Calculated properties

Formula & Symmetry & System & expt. & Theory & Remark & Result \\
\hline
SnSrSe$_3$ & P6$_3$mc & - & - & r2SCAN & - & E$_f$ -0.96 eV atom⁻¹ \\
rock-salt ZrN & - & P = 7.5 GPa & ZrN (Fm-3m): plasma energy 7.66 eV (film, 295 K, Drude-Lorentz fit to published optical spectra) & PBE & - & density of states within about 0.2 eV of the Fermi energy 0.330 states/eV per atom; mean carrier speed at the Fermi energy 10.24 10⁵ m/s; orientationally averaged unscreened plasma frequency 8.877 eV; direction-averaged resistivity scaling figure of merit (ρ$_{0λ}$) 6.628 10⁻¹⁶ Ω m² \\
Ta$_2$O$_5$ & Cmmm & - & Ta2O5 (Pmmm): volume 12.73 Å³/atom (diffraction) & PET-OMAD-S (machine-learned potential) & - & cell volume per atom 13.8 Å3/atom \\
Pt$_4$Ni$_4$Ge$_3$Ti$_5$ & Pm & - & - & MACE-MPA-0 (machine-learned potential) & without LO-TO splitting & maximum zone-center phonon frequency (no LO-TO splitting) 267 1/cm \\
Ga$_2$FeTe$_4$ & P$\bar{4}$2m & P = 6 GPa & - & PBE & - & lattice parameter along the a axis 5.733 Å; c-axis lattice parameter 5.773 Å; density ρ 6.175 g/cm³; average nearest-neighbour interatomic distance 2.551 Å; smallest first-neighbour distance of tellurium 2.527 Å; maximum first-shell Te–neighbour separation r$_{max}$ 2.611 Å \\
Ni$_3$Co$_3$FeMn & P$\bar{4}$m2 & - & - & SevenNet-0 (machine-learned potential) & - & E$_f$ 0.02 eV atom⁻¹ \\
Ge2Si & P3m1 & - & - & HSE06 & - & calculated E$_g$^dir 0.678 eV \\
KSbN$_2$O$_8$ & R$\bar{3}$ & biaxial ε$_∥$ = +1.5%, (0001) plane & - & PBE & - & calculated bandgap energy 2.20 eV \\
Zn$_2$SSe & P3m1 & biaxial ε$_∥$ = +2%, (0001) plane & - & Stillinger-Weber (force field) & - & E$_{strain}$ 6.974 meV/atom; average of the two in-plane principal stresses (tension taken as positive) 2.577 GPa \\
Mn$_3$CoTe$_4$ & P$\bar{3}$m1 & - & - & LDA & not the ground state & magnetic moment per atom 1.46 Bohr magnetons per atom \\
CrN & I4/mmm & - & CrN (phase not stated): ordered moment 2.36 μB (for Cr, 4.2 K, low-temperature distorted phase, neutron diffraction) & LDA & - & largest atomic spin magnetic moment 1.690 μ_B \\
GeSi$_5$ & P3m1 & biaxial ε$_∥$ = +1.5%, (0001) plane & - & Tersoff (force field) & - & cell volume per atom 20.9 Å3/atom \\
3R-MoS$_2$ & - & biaxial ε$_∥$ = -2%, (0001) plane & unstrained MoS2 (2H, P63/mmc): electronic permittivity 6.25 (along c, infrared reflectivity) & PBE+D3(BJ) & - & frequency of the lowest Γ-point optical mode (negative values denote imaginary frequencies) 290.4 1/cm; orientationally averaged electronic relative permittivity ε$_r$,∞ 12.76 \\
InScY$_2$N$_4$ & Pmmm & [100], [010] shear strain component = +4.5% & - & LDA & - & hole effective mass (harmonic mean over directions) 0.342 m_e; E$_{strain}$ 10.79 meV/atom; shear stress 5.971 GPa \\
Ag2SeBr6 & Fm-3m & - & - & HSE06@PBE & - & calculated bandgap energy 1.98 eV \\
SnTiCa$_2$O$_6$ & Pmm2 & - & - & WC & - & m$_e$* 0.64 m_e \\
Mo$_2$CrTi$_3$N$_6$ & P$\bar{6}$ & biaxial ε$_∥$ = +1.5%, (0001) plane & - & AM05 & - & cell volume per atom 10.2 Å3/atom \\
GeSiO$_4$ & C222$_1$ & - & - & revPBE & doubtful: it includes the strain energy of another functional's geometry & E$_f$ -2.00 eV atom⁻¹ \\
NbWTa$_4$C$_6$ & P3m1 & - & - & PBE & - & density of states within about 0.4 eV of the Fermi energy 0.355 states/eV per atom \\
NbTaLi$_2$O$_6$ & P4/m & - & - & r2SCAN & - & m$_e$* 0.47 m_e \\
CuNi4GaSe8 & F-43m & -0.75% biaxial strain in the (110) plane & - & PBEsol & - & cell volume per atom 18.2 Å3/atom \\
Co$_3$Hg$_3$B$_4$O$_{12}$ & R3 & - & - & PBE+U & - & cell volume per atom 12.8 Å3/atom \\
BiCu$_2$InSb$_2$ & R3m & - & - & PBE & - & density ρ 7.915 g/cm³; average nearest-neighbour interatomic distance 2.772 Å; lattice parameter along the a axis 4.486 Å; c-axis lattice parameter 25.08 Å; avg. 1NN shell distance (Cu site) 2.837 Å \\
Cd2Zn2S3Se & P3m1 & +1.5% biaxial strain in the (0001) plane & - & Stillinger-Weber (force field) & - & cell volume per atom 23.1 Å3/atom \\